Computed values

Q: What does r²SCAN, with independent particles give for lanthanum nickel carbide (LaNiC2) [Amm2]?
A: The film's extinction coefficient k at 248 nm is 1.41 and the film's refractive index n at 248 nm is 2.09.

Task: estimate the r2SCAN result for SnWO4 [C2/c].
Answer: formation energy -1.9 eV per atom
As measured, SnWO4 (phase not stated) has a formation enthalpy of -1163 kJ/mol (298 K).

Task: estimate the an independent-particle absorption spectrum (r²SCAN, shifted to HSE06's gap) result for HgGe2Si2O7 [P-1] (gap: HSE06, wavelength: 589, thickness: 500).
Answer: calculated height of the onset of absorption above the band gap 0.17 eV, refractive index at 589 nm 1.80 and birefringence at 589 nm 0.336

Task: estimate the r²SCAN+rVV10 result for the (001) face of CsAsTe [P-421c].
Answer: surface energy 0.2 J/m²

Task: estimate the vdW-DF3-opt2 result for ε-gallium(II) selenide.
Answer: density 4.99 g/cm³ and energy above competing phases -67 meV/atom
Experimentally, GaSe (hexagonal, P63/mmc) has a density of 5.03 g/cm³.

Q: What does isotropic Eliashberg theory in r²SCAN give for TiPt5Hg2 [P4/mmm]?
A: The superconducting temperature by isotropic Eliashberg theory in r2SCAN is 0.0 K.

Task: estimate the r²SCAN+rVV10 result for ZnO2 [Pa-3].
Answer: volume 10 Å³ per atom

Task: estimate the r²SCAN+rVV10 result for zinc tellurite (ZnTeO3) [Pbca].
Answer: shear modulus 29 GPa and Young's modulus 75 GPa

Task: estimate the G0W0 with spin-orbit coupling result for zinc aluminum telluride (ZnAl2Te4) [I-4].
Answer: calculated band gap 2.7 eV

Q: What does r2SCAN give for Cs3SrBiZrTe3 [P21/c] (temperature: 300)?
A: The lattice thermal conductivity in its best direction at 300 K by the Boltzmann equation in r2SCAN is 0.20 W/(m K), the mean lattice thermal conductivity with one isotope of each element at 300 K by the Boltzmann equation in r2SCAN is 0.19 W/(m K), the share of the heat-carrying phonons' scattering that is by four-phonon collisions at 300 K by the Boltzmann equation in r2SCAN is 17.6 %, the free path beyond which half of the heat is carried at 300 K by the Boltzmann equation in r2SCAN is 3.2 nm, the lattice thermal conductivity along a at 300 K by the Boltzmann equation in r2SCAN is 0.19 W/(m K) and the lattice thermal conductivity along b at 300 K by the Boltzmann equation in r2SCAN is 0.20 W/(m K).

Task: estimate the Meep, on r²SCAN with the gap of HSE06 result for Li5AgIn4Al2Te12 [I-4].
Answer: wire-grid extinction ratio at 248 nm 51.7 dB

Q: What does r2SCAN give for IST (In3SbTe2) [Immm]?
A: The root-mean-square Fermi velocity is 11.36 10⁵ m/s, the plasma frequency along a is 5.50 eV, the plasma frequency along b is 6.17 eV and the plasma frequency along c is 5.26 eV.

Q: What does HSE06 give for silicon ditelluride (SiTe2) [I-42d] (temperature: 300)?
A: The lattice thermal conductivity along c at 300 K by the Boltzmann equation in HSE06 is 3.31 W/(m K).

Task: estimate the HSE06 with spin-orbit coupling result for PbLa2Te4 [I-42d].
Answer: spin splitting at the conduction edge in HSE06 34 meV, band gap with spin-orbit coupling in HSE06 1.28 eV, spin splitting at the valence edge in HSE06 0.000 meV, excess of the least direct gap over the band gap with spin-orbit coupling in HSE06 0.01 eV and valley splitting of the valence edge in HSE06 0.000 meV

Task: estimate the r²SCAN+rVV10 result for the (21-30) surface of WTe [P63/m].
Answer: surface energy 0.2 J/m²

Task: estimate the DD-RSH-CAM with spin-orbit coupling result for Ra2SiO4 [Pnma].
Answer: calculated excess of the least direct gap over the band gap by DD-RSH-CAM 0.15 eV

Task: estimate the HSE06 result for InGe3Te [P3m1].
Answer: calculated band gap 0.2 eV

Task: estimate the r2SCAN result for LiAg2Sb [Pmmn].
Answer: energy above competing phases 3 meV/atom, cohesive energy 2.72 eV/atom and states at Fermi level 0.06 per eV per atom

Q: What does r²SCAN+rVV10 give for Ba7(O2)8 [I4/mmm] (remark: the magnetic order is undecided)?
A: The largest atomic moment is 0.14 μB, the magnetisation is 0.06 T and the size of the spin polarisation at Fermi level is 100 %.

Q: What does HSE06 give for sodium disilicate (Na2Si2O5) [P21]?
A: The calculated band gap is 6.4 eV.

Q: What does r2SCAN give for zinc diarsenide (ZnAs2) [Pna21]?
A: The formation energy is -0.2 eV per atom.
In experiments on ZnAs2 (P21/c), the formation enthalpy is -41.8 kJ/mol (single crystal, 298.15 K).

Task: estimate the r²SCAN+rVV10 result for nitrogen(III) fluoride (NF3) [P63].
Answer: volume 14 Å³ per atom

Task: estimate the r2SCAN result for ZnGeTeO6 [P42nm].
Answer: density 6.42 g/cm³, energy above competing phases 9 meV/atom and cohesive energy 4.16 eV/atom

Q: What does r²SCAN+U give for CdVO3 [Cmcm] (remark: the magnetic order is undecided)?
A: The largest atomic moment is 0.73 μB, the magnetisation is 0.14 T and the lead of parallel spins over the best other order is 0.0 meV per magnetic atom.
In experiments on CdVO3 (Pnma), the net moment is 0.2 μB/atom (roughly, at 2 K, by SQUID magnetometry, on a polycrystal).